Computed values

crystal, symmetry, case, experimental value, functional, remark, V/N [Å³/atom]
Al3As8Ga3In2, P3m1, "P3m1-type order, 0% pairs of dissimilar atoms", -, PET-MAD-S 1.6+D3(BJ) (machine-learned potential), -, 23.9
AlCoMnRh, P-42m, -, -, DFT (LDA), -, 11.9
Sr3SnSe, Pm-3m, -, -, optB88-vdW, -, 38.6
CuPdSn6, R-3, -, -, MACE-MPA-0 (machine-learned potential), -, 24.5
O, C2/c, -, -, rVV10, -, 12.8
beta-MnO2, -, "(001) biaxial strain, ε = +0.75%", unstrained MnO2 (P42/mnm): volume 9.26 Å³/atom (diffraction), DFT (r2SCAN), -, 9.3
CuF2, I4/mmm, -, CuF2 (P21/c): volume 11.45 Å³/atom (diffraction), DFT-PBEsol, not the ground state, 10.2
ScV2, P6/mmm, "(0001) biaxial strain, ε = +2%", -, hybrid DFT (HSE06), -, 16.7
Al2Hg5, I4/mmm, pressure: 2.5 GPa, -, PET-OMat-S (machine-learned potential), -, 21.9
CsBH2F2, Imm2, -, -, DFT-PBEsol, -, 17.0
TaMoSi2C4, P3m1, P3m1 order with 10% unlike pairs, -, DFT (r2SCAN), -, 11.9
BPRu2Sc, Cmcm, -, -, HISS, -, 13.8
CsKZn2As2, P-3m1, -, -, DFT (r2SCAN), -, 28.4
Ti2Ir, Fd-3m, -, -, DFT (r2SCAN), -, 16.4
BeF4Na2, I-42m, -, BeF4Na2 (P21/c): volume 12.51 Å³/atom (diffraction), SevenNet-0 (machine-learned potential), -, 13.4
CuLa4O7, C2/m, under uniaxial strain of +1.6% in the [100] direction, -, MACE-MPA-0 (machine-learned potential), -, 15.5